crystal & symmetry & system & theory & remark & volume [Å³/atom] & observed \\
\hline
cadmium(II) telluride (CdTe) & - & +1.5% (001) biaxial strain & r2SCAN & - & 35.6 & unstrained CdTe (F-43m): volume 34.01 Å³/atom (diffraction) \\
ZrTi$_3$O$_8$ & C222 & -2.4% (100) biaxial strain & PET-OMat-S (machine-learned potential) & - & 12.2 & - \\
Co$_2$SnWO$_7$ & Cm & - & PET-OMat-S (machine-learned potential) & - & 14.3 & - \\
Cd$_4$SSe$_2$Te & Pm & - & PBE & - & 30.4 & - \\
RhMn & P4/mmm & - & PET-OMat-S (machine-learned potential) & not the ground state & 12.5 & volume 13.75 Å³/atom (diffraction) \\
ZrGeTe & P4/nmm & uniaxial strain ∥ [001]: +1.2% & PBE+D3(BJ) & - & 21.0 & unstrained ZrGeTe (P4/nmm): volume 21.42 Å³/atom (diffraction) \\
Cd$_2$V$_3$O$_8$ & C2/m & - & PBE+U & - & 12.4 & - \\
GaAlO$_3$ & R3c & - & PET-OMAD-S (machine-learned potential) & - & 9.1 & - \\
Ti$_2$AuCuSi$_4$ & P$\bar{4}$m2 & - & MACE-MPA-0 (machine-learned potential) & - & 14.5 & - \\
NaTl-type lithium aluminide & - & - & PBE+D3(BJ) & - & 15.2 & - \\
Ba$_2$ZrTiO$_6$ & P4mm & +1% (001) biaxial strain & PET-OMAD-S (machine-learned potential) & - & 13.9 & - \\
Li4Ti2SiGeO10 & P-4m2 & +2.4% biaxial strain in the (001) plane & PBEsol & - & 10.5 & - \\
gallium(III) arsenide (GaAs) & - & -1.5% (001) biaxial strain & Tersoff (force field) & - & 22.2 & unstrained GaAs (F-43m): volume 22.59 Å³/atom (diffraction) \\
dicopper trioxide (Cu$_2$O$_3$) & Pn$\bar{3}$m & - & r2SCAN & - & 10.0 & - \\
Ag$_3$Cu$_2$NiSn$_2$ & Pmm2 & -2.25% (001) biaxial strain & PBEsol & - & 15.6 & - \\
TiAlAs & Fdd2 & +2.4% (001) biaxial strain & optB88-vdW & - & 16.8 & - \\
PbRuO4 & P-421m & - & PBEsol & - & 12.4 & - \\
InAlSb$_2$ & R3m & - & LAK & - & 34.0 & - \\
MgZn$_2$O$_3$ & P3m1 & - & rigid-ion Morse (force field) & - & 11.8 & - \\
Yb2RbTlS2Se2 & R3m & - & PET-OMat-S (machine-learned potential) & - & 27.8 & - \\
MgSnZn$_2$O$_4$ & C2/m & - & r2SCAN & - & 11.8 & - \\
NbTi & Pm$\bar{3}$m & - & PBEsol & - & 16.7 & - \\
Rb$_4$Au$_7$Sn$_2$ & R$\bar{3}$m & uniaxial strain ∥ [0001]: +1.5% & r2SCAN & - & 30.6 & unstrained Rb4Au7Sn2 (R-3m): volume 29.88 Å³/atom (diffraction) \\
Mo$_2$Se$_3$Te & Pmn2$_1$ & - & PBE+D3(BJ) & - & 20.9 & - \\
Pb$_2$SrCl$_6$ & I4/mmm & - & PET-OMAD-S (machine-learned potential) & - & 31.8 & - \\
ScGe$_2$SbTe$_5$ & P3m1 & +2.4% (0001) biaxial strain & rev-vdW-DF2 & - & 30.0 & - \\
PdPtP & P-62m & - & PBE & - & 15.2 & - \\
Sn2WO5 & C2/m & - & PET-MAD-S 1.6 (machine-learned potential) & - & 16.7 & - \\
Cd$_3$S$_2$Se & P3m1 & at p = 3 GPa & PBEsol+U & - & 24.7 & - \\
Fe$_2$Ni & C2/m & -1% (001) biaxial strain & PBEsol & - & 10.8 & - \\
LaTeCl & P4/nmm & uniaxial strain ∥ [110]: -3.6% & PBEsol & - & 26.9 & - \\
SnGe$_3$Si$_2$N$_8$ & Pm & - & r2SCAN & - & 12.3 & - \\